DFT results

| compound | space group | case | theory | remark | magnetic moment [μB/atom] | experimental value |
|---|---|---|---|---|---|---|
| Cu₄CoAl₅ | P4/mmm | - | PBEsol | - | 0.04 | - |
| BaTi2InO6 | Cm | on the lattice of BaTi2AlO6 | MS-PBEl | - | 0.10 | - |
| ordered MnSi₀.₅Ge₀.₅ | P2₁ | - | optB88-vdW | - | 0.48 | MnSi0.5Ge0.5 (alloy, B20 cubic chiral, P213): saturation moment per atom = 0.5 μB (high-field magnetization) |
| Ba₂Mn₃O₅ | Immm | - | PBEsol | - | 1.31 | - |
| calcite-type NiCO₃ | - | - | LDA+U | not the ground state | 0.40 | - |
| CuAs₂O₆ | P1̄ | -2.4% strain along [010], no Poisson relaxation | LMBJ | - | 0.11 | - |
| FeO | P6₃/mmc | two-up, one-down spin sequence | LDA | - | 0.62 | - |
| Co3Si | Pm-3m | - | r2SCAN+SOC | - | 1.12 | - |